First-principles data

NaZr4Se8 (space group R-3m)
functional: a learned potential, at 300 K with vibrations, on a structure that the potential relaxed and DFT didn't
volume at 300 K with vibrations by a learned potential: 26.29 Å³ per atom

tetragonal Ni$_{2}$CaGe$_{2}$ (space group I4/mmm)
functional: a learned potential, at 300 K with vibrations, on a structure that the potential relaxed and DFT didn't
volume at 300 K with vibrations by a learned potential: 16.59 Å³ per atom

LaAl2Ge2 (space group P-3m1)
functional: a learned potential, at 300 K with vibrations, on a structure that the potential relaxed and DFT didn't
volume at 300 K with vibrations by a learned potential: 22.44 Å³ per atom
lab value: volume = 22.43 Å³/atom (diffraction)

rhombohedral Zr$_{2}$HfYN$_{4}$ (space group R3m)
functional: a learned potential, at 300 K with vibrations, on a structure that the potential relaxed and DFT didn't
volume at 300 K with vibrations by a learned potential: 12.40 Å³ per atom

DyCoB4 (space group Pbam)
functional: a learned potential, at 300 K with vibrations, on a structure that the potential relaxed and DFT didn't
volume at 300 K with vibrations by a learned potential: 9.50 Å³ per atom

cubic ZnBa$_{2}$TeO$_{6}$ (space group Fm$\bar{3}$m)
functional: a learned potential, at 300 K with vibrations, on a structure that the potential relaxed and DFT didn't
volume at 300 K with vibrations by a learned potential: 13.45 Å³ per atom